Simulation summary

When defect chalcopyrite zinc indium selenide is calculated with r2SCAN+rVV10, the atomic volume is 26.8 A^3/atom. In experiments on it, the volume is 26.60 Å³/atom (diffraction). We ran Boltzmann equation in PET-MAD, on a structure that the potential relaxed and DFT didn't on Ag2Ga2TeSe3 (space group C2) (temperature: 300) and found that its relative coherence contribution to the lattice thermal conductivity at 300 K (BTE, machine-learned potential) is 12.15 %, its four-phonon scattering fraction for heat-carrying phonons at 300 K (BTE, MLIP) is 23.6 %, its MLIP-BTE mean free path Λ50 at 50% thermal conductivity accumulation at 300 K is 14.9 nm, its BTE-calculated a-axis lattice thermal conductivity κL at T = 300 K using a machine learning potential (MLP) is 0.88 W/(m K), its bb component of the lattice thermal conductivity tensor at 300 K (BTE with MLIP force constants) is 0.84 W/(m K) and its lattice contribution to the c-axis thermal conductivity at 300 K from Boltzmann transport theory with a machine learning potential (MLP) is 1.00 W/(m K). We ran G0W0 from r2SCAN, with spin-orbit coupling where it matters, at 300 K on alpha-niobium dioxide and found that its n-type DOS effective mass md* at the G₀W₀ level is 4.51 m_e. We ran HSE06 on hexagonal Sr3GaN3 (space group P63/m, #176) and found that its atomic volume is 19.1 A^3/atom. As measured, Sr3GaN3 (P63/m) has a volume of 19.25 Å³/atom (235 K, diffraction). We ran r2SCAN+rVV10 on tetragonal CaY3Ag4 (space group P4/mmm, #123) and found that its rigidity modulus is 28 GPa and its elastic modulus (E) is 73 GPa. When BaSn2Bi (space group Cm) is calculated with r2SCAN+rVV10, from the optical spectrum, the plasma frequency of the Drude term is 3.09 eV. When monoclinic HgZn2Se3 (space group Cc, #9) is calculated with r2SCAN+rVV10, the total magnetic moment per atom is 0.00 μ_B/atom. We ran r2SCAN, from the Fermi surface on rhombohedral Li2Si (space group R-3m, #166) and found that its mean free-carrier plasma frequency ωpl is 4.15 eV. When ZrO2 (space group P42/nmc) is calculated with r2SCAN+rVV10, the largest longitudinal-mode acousto-optic figure of merit is 1.40 10⁻¹⁵ s³/kg, the max. Brillouin FOM (n⁷p²/ρv) is 112 10⁻⁹ m² s/kg, the pressure dependence of the mean index of refraction d⟨n⟩/dP is 1.19 10⁻³ per GPa and the maximum stress-optic coefficient is 4.88 per TPa. When rhombohedral calcium orthotellurate (Ca3TeO6) (space group R-3, #148) is calculated with r2SCAN, the enthalpy of formation is -2.62 eV/atom. When tetragonal Cu8Si (space group I4/mmm, #139) is calculated with r2SCAN, the calculated band-gap energy is 0.00 eV. When rhombohedral HfBi2H (space group R3m, #160) is calculated with optB86b-vdW, the enthalpy of formation is -0.27 eV/atom. When rhombohedral Mg4HgSe5 (space group R3m, #160) is calculated with r2SCAN, the rigidity modulus is 17 GPa and the elastic modulus (E) is 45 GPa. When a (010) slab of orthorhombic Mn3Fe (space group Immm, #71) is calculated with r2SCAN, the E_vac − EF is 4.46 eV. When triclinic NbS2BrCl (space group P-1, #2) is calculated with r2SCAN+rVV10, the bulk elastic modulus is 29 GPa. When cubic Cu6SnWSe8 (space group F-43m, #216) is calculated with r2SCAN, the enthalpy of formation is -0.37 eV/atom. When Ca2Zn3Al6 (space group P-62m) is calculated with r2SCAN, the mass density is 3.37 g/cc, the energy relative to the most stable decomposition products is 25 meV atom⁻¹, the E_coh is 3.01 eV/atom and the density of states at the Fermi level is 0.31 per eV per atom. When triclinic ZnFeSn2O6 (space group P1, #1) is calculated with r2SCAN+U (remark: the magnetic order is undecided), the highest magnetic moment on any atom is 3.41 μB, the saturation magnetization is 0.00 T and the energy of the lowest non-ferromagnetic order relative to the ferromagnetic state is -1 meV per magnetic atom. When a (321) slab of cubic Pr12Ni6Zn (space group Im-3, #204) (spin-paired calculation) is calculated with r2SCAN (remark: perhaps lowered by a distortion), the surface energy γ is 0.94 J m-2. When orthorhombic hafnium carbodiimide (Hf(CN2)2) (space group Pbcn, #60) is calculated with r2SCAN, the bulk elastic modulus is 57 GPa. We ran r2SCAN on corundum-type titanium(III) oxide (space group R-3c, #167) (wavelength: 1240, thickness: 10) and found that its optical reflectivity at a wavelength of 1240 nm is 60 %, its Q_LSP (−ε′/ε″) at 1240 nm is 0.00, its CIELAB L* is 82, its redness (a*) is -13, its CIELAB b* is 21 and its CIELAB chroma C*ab is 24. When tetragonal NaAu4In2 (space group I4/mcm, #140) is calculated with linear response in PBEsol, the EPC constant λ is 0.42. We ran r2SCAN on monoclinic Y5NiS4 (space group C2/m, #12) and found that its enthalpy of formation is -1.89 eV/atom. When cubic Co4Ga3Ge (space group Im-3m, #229) is calculated with r2SCAN, the mass density is 9.17 g/cc, the energy relative to the most stable decomposition products is 45 meV atom⁻¹, the E_coh is 4.04 eV/atom and the density of states at the Fermi level is 0.25 per eV per atom.